When I4SbTl [P2_1] is calculated with a calculation of effective masses (r2SCAN on HSE06+D3's structure, without spin-orbit coupling), the mean hole mass is 1.65 mₑ, the density-of-states mass of the electrons is 1.35 mₑ, the electron mass in the lightest direction is 0.50 mₑ, the electron mass in the heaviest direction is 1.83 mₑ, the electrons' distance to the next band at their edge is 0.02 eV and the density-of-states mass of the holes is 1.92 mₑ. We ran r2SCAN, averaged at 300 K on 2H-S2W and found that its mean hole mass is 0.67 mₑ. As measured, S2W (single-layer 2H, P63/mmc) has a hole mass of 0.45 m_e (monolayer, doped, 85 K, ARPES). When Bi6O4S5 [I4/mmm] is calculated with r2SCAN+rVV10, averaged at 300 K, the mean hole mass is 0.91 mₑ. We ran r2SCAN+D4, averaged at 300 K on WMoSe2S2 [P-6m2] and found that its mean hole mass is 0.81 mₑ. When KPbLaSe3 [Cmcm] is calculated with r2SCAN, averaged at 300 K, the mean hole mass is 0.30 mₑ. We ran r2SCAN+rVV10, averaged at 300 K on Br6K2Pd [R-3] and found that its mean hole mass is 1.677 mₑ. When HfS5SeSn2 [P3m1] is calculated with r2SCAN+rVV10, averaged at 300 K, the mean hole mass is 0.43 mₑ. When Cu2Rb2SnTe4 [Fmm2] is calculated with r2SCAN, averaged at 300 K, the mean hole mass is 0.837 mₑ. When Bi2Ga4O9 [Pbam] is calculated with r2SCAN, averaged at 300 K, the mean hole mass is 4.38 mₑ. We ran r2SCAN+rVV10, averaged at 300 K on CsYZnSe3 [Cmcm] and found that its mean hole mass is 0.68 mₑ. When HLuS [P4/nmm] is calculated with r2SCAN+D4, averaged at 300 K, the mean hole mass is 0.80 mₑ. When Mg2O6TeZn [R3] is calculated with a calculation of effective masses (r2SCAN on HSE06's structure, without spin-orbit coupling), the mean hole mass is 3.25 mₑ, the density-of-states mass of the electrons is 0.38 mₑ, the electron mass in the lightest direction is 0.36 mₑ, the electron mass in the heaviest direction is 0.40 mₑ, the electrons' distance to the next band at their edge is 4.44 eV and the density-of-states mass of the holes is 5.39 mₑ. When Ac2GeI2 [R-3m] is calculated with r2SCAN+D4, averaged at 300 K, the mean hole mass is 0.96 mₑ. We ran r2SCAN+rVV10, averaged at 300 K on HNbSe2 [R3m] and found that its mean hole mass is 1.05 mₑ. We ran r2SCAN+rVV10, averaged at 300 K on I3La [Cmcm] and found that its mean hole mass is 0.69 mₑ. We ran r2SCAN, averaged at 300 K on Mg3O4Zn [Pmn2_1] and found that its mean hole mass is 3.16 mₑ.